Simulation summary

When Rb in Im-3m (at 1.5 GPa) is calculated with r2SCAN meta-GGA, the near-Fermi-level density of states (DOS, window half-width ≈ 0.2 eV) is 0.804 states/eV per atom, the Fermi velocity averaged over the Fermi surface is 7.526 10⁵ m/s, the ħω_p (directional average) is 4.152 eV and the directionally averaged resistivity–mean free path product is 21.55 10⁻¹⁶ Ω m². When Rb (Im-3m) at ambient pressure is measured, the plasma energy is 3.65 eV (from optical plasma edge, core polarisation neglected).
When C11b TaNi₂ (ε = +2% along [110], all other strain components zero) is calculated with r2SCAN meta-GGA, the near-Fermi-level density of states (DOS, window half-width ≈ 0.2 eV) is 0.394 states/eV per atom, the Fermi velocity averaged over the Fermi surface is 4.492 10⁵ m/s, the ħω_p (directional average) is 4.254 eV and the directionally averaged resistivity–mean free path product is 13.54 10⁻¹⁶ Ω m².
When RuMo₃N₄ in P-6m2 (at the lattice parameters of TaMo₃N₄) is calculated with r2SCAN meta-GGA, the near-Fermi-level density of states (DOS, window half-width ≈ 0.2 eV) is 0.517 states/eV per atom.
We ran DFT (PBE) on LaNi₂P₂ in I4/mmm and found that its near-Fermi-level density of states (DOS, window half-width ≈ 0.2 eV) is 0.367 states/eV per atom.
When rock-salt ScAs in Fm-3m is calculated with DFT (PBE), the near-Fermi-level density of states (DOS, window half-width ≈ 0.2 eV) is 0.136 states/eV per atom, the G_H is 54.47 GPa, the VRH-averaged elastic modulus E is 135.0 GPa, the elastic modulus C11 is 193.7 GPa, the elastic modulus C12 is 32.38 GPa and the elastic modulus C44 is 41.69 GPa.
When RuCuAl4 in I422 is calculated with DFT (PBEsol), the near-Fermi-level density of states (DOS, window half-width ≈ 0.2 eV) is 0.493 states/eV per atom, the elastic modulus C11 is 144.9 GPa, the elastic modulus C12 is 149.3 GPa, the elastic modulus C13 is 62.85 GPa, the elastic modulus C33 is 183.0 GPa and the elastic modulus C44 is 45.30 GPa.
When tetragonal diplatinum silicide is calculated with DFT (PBE), the near-Fermi-level density of states (DOS, window half-width ≈ 0.2 eV) is 0.247 states/eV per atom and the Fermi velocity averaged over the Fermi surface is 10.54 10⁵ m/s.
We ran DFT (PBEsol) on BaSi4 in I4/mmm (remark: doubtful) and found that its near-Fermi-level density of states (DOS, window half-width ≈ 0.2 eV) is 0.379 states/eV per atom.
When metallic silver in Fm-3m (+1.5% (001) biaxial strain, out-of-plane dimension fixed) is calculated with DFT (PBEsol) (remark: doubtful), the near-Fermi-level density of states (DOS, window half-width ≈ 0.2 eV) is 0.270 states/eV per atom.
When Li₂CuSn in F-43m is calculated with rVV10, the near-Fermi-level density of states (DOS, window half-width ≈ 0.2 eV) is 0.269 states/eV per atom and the Fermi velocity averaged over the Fermi surface is 9.738 10⁵ m/s.
We ran revPBE on A15 Nb₃Sb (remark: doubtful) and found that its near-Fermi-level density of states (DOS, window half-width ≈ 0.2 eV) is 0.473 states/eV per atom.
When Hf₂NbN₃ in P-3m1 is calculated with DFT (PBEsol), the near-Fermi-level density of states (DOS, window half-width ≈ 0.2 eV) is 0.335 states/eV per atom, the ħω_p (directional average) is 8.213 eV, the bare in-plane plasma frequency ω_p,ab is 8.629 eV, the c-axis Drude plasma frequency is 7.309 eV, the directionally averaged resistivity–mean free path product is 6.984 10⁻¹⁶ Ω m² and the resistivity–mean free path product in the basal plane is 6.205 10⁻¹⁶ Ω m².
We ran r2SCAN meta-GGA on fcc palladium and found that its near-Fermi-level density of states (DOS, window half-width ≈ 0.2 eV) is 2.043 states/eV per atom, its Fermi velocity averaged over the Fermi surface is 2.926 10⁵ m/s, its G_H is 39.44 GPa, its VRH-averaged elastic modulus E is 110.5 GPa, its elastic modulus C11 is 212.3 GPa and its elastic modulus C12 is 171.7 GPa. Measurements on it find a shear modulus of 43 GPa (polycrystal, 298 K, coarse-grained, ultrasonic), a Young's modulus of 113 GPa (291 K), a C11 of 227.1 GPa (single crystal, 300 K) and a C12 of 176 GPa (cubic, single crystal).
We ran r2SCAN meta-GGA on rock-salt titanium(III) nitride (ε = +3.6% along [001], all other strain components zero) and found that its near-Fermi-level density of states (DOS, window half-width ≈ 0.2 eV) is 0.430 states/eV per atom, its Fermi velocity averaged over the Fermi surface is 6.959 10⁵ m/s, its ħω_p (directional average) is 7.636 eV, its bare in-plane plasma frequency ω_p,ab is 7.745 eV, its c-axis Drude plasma frequency is 7.412 eV and its directionally averaged resistivity–mean free path product is 6.095 10⁻¹⁶ Ω m². In the lab, unstrained TiN (Fm-3m) shows a plasma energy of 7 eV.
We ran r2SCAN meta-GGA on fcc calcium metal ((001) plane strained biaxially by -1.5%) and found that its near-Fermi-level density of states (DOS, window half-width ≈ 0.2 eV) is 1.173 states/eV per atom, its Fermi velocity averaged over the Fermi surface is 4.555 10⁵ m/s, its ħω_p (directional average) is 4.584 eV, its bare in-plane plasma frequency ω_p,ab is 4.613 eV, its c-axis Drude plasma frequency is 4.527 eV and its directionally averaged resistivity–mean free path product is 12.80 10⁻¹⁶ Ω m².
When WVC₂ in Pmm2 is calculated with DFT (PBE), the near-Fermi-level density of states (DOS, window half-width ≈ 0.2 eV) is 0.729 states/eV per atom and the Fermi velocity averaged over the Fermi surface is 2.939 10⁵ m/s.
We ran r2SCAN meta-GGA on Ti2AlC MAX phase in P63/mmc (-2% biaxial strain in the (0001) plane) and found that its near-Fermi-level density of states (DOS, window half-width ≈ 0.2 eV) is 0.346 states/eV per atom, its E_strained − E_unstrained is 13.18 meV per atom and its avg. in-plane stress (+ = tension) is -7.801 GPa.
We ran DFT-LDA on α-zirconium monosilicide and found that its near-Fermi-level density of states (DOS, window half-width ≈ 0.2 eV) is 0.267 states/eV per atom.
We ran DFT (PBEsol) on elemental potassium in Im-3m and found that its near-Fermi-level density of states (DOS, window half-width ≈ 0.2 eV) is 0.735 states/eV per atom, its Fermi velocity averaged over the Fermi surface is 8.368 10⁵ m/s, its ħω_p (directional average) is 4.236 eV and its directionally averaged resistivity–mean free path product is 21.71 10⁻¹⁶ Ω m². As measured, K (Im-3m) has a plasma energy of 3.9 eV.
We ran DFT (PBEsol) on cubic zirconium(IV) carbide and found that its near-Fermi-level density of states (DOS, window half-width ≈ 0.2 eV) is 0.153 states/eV per atom, its Fermi velocity averaged over the Fermi surface is 5.633 10⁵ m/s, its G_H is 171.9 GPa, its VRH-averaged elastic modulus E is 415.3 GPa, its elastic modulus C11 is 500.1 GPa and its elastic modulus C12 is 105.7 GPa. In experiments on ZrC (Fm-3m), the shear modulus is 162 GPa (298 K), the Young's modulus is 402 GPa, the C11 is 472 GPa (cubic, single crystal, 298 K) and the C12 is 100 GPa (roughly, at room temperature, from phonon dispersion curves).
We ran DFT-LDA on bcc elemental thallium and found that its near-Fermi-level density of states (DOS, window half-width ≈ 0.2 eV) is 0.433 states/eV per atom, its Fermi velocity averaged over the Fermi surface is 13.02 10⁵ m/s, its G_H is 8.10 GPa, its VRH-averaged elastic modulus E is 22.89 GPa, its elastic modulus C11 is 48.30 GPa and its elastic modulus C12 is 41.51 GPa. Experimentally, it has a C11 of 43 GPa (at 523 K, by inelastic neutron scattering) and a C12 of 39 GPa (at 523 K, by inelastic neutron scattering). Experimentally, Tl (hcp, P63/mmc) has a Young's modulus of 8 GPa. Experimentally, Tl (hexagonal, P63/mmc) has a shear modulus of 2.8 GPa.
When C15 ZrMo2 in Fd-3m (at 5 GPa) is calculated with DFT (PBEsol), the near-Fermi-level density of states (DOS, window half-width ≈ 0.2 eV) is 0.534 states/eV per atom, the ħω_p (directional average) is 5.238 eV and the directionally averaged resistivity–mean free path product is 11.13 10⁻¹⁶ Ω m².
When TaNb₂ in Fd-3m is calculated with AM05, the near-Fermi-level density of states (DOS, window half-width ≈ 0.2 eV) is 0.722 states/eV per atom.
We ran DFT (PBEsol) on cubic titanium(IV) carbide and found that its near-Fermi-level density of states (DOS, window half-width ≈ 0.2 eV) is 0.150 states/eV per atom, its G_H is 189.1 GPa, its VRH-averaged elastic modulus E is 459.5 GPa, its elastic modulus C11 is 559.1 GPa, its elastic modulus C12 is 123.5 GPa and its elastic modulus C44 is 172.1 GPa. Measurements on TiC (Fm-3m) find a shear modulus of 186 GPa (single crystal, 298 K, carbon-deficient, C/Ti 0.91), a Young's modulus of 430 GPa (whisker), a C11 of 514.5 GPa, a C12 of 113 GPa (NaCl structure) and a C44 of 178 GPa (halite, single crystal).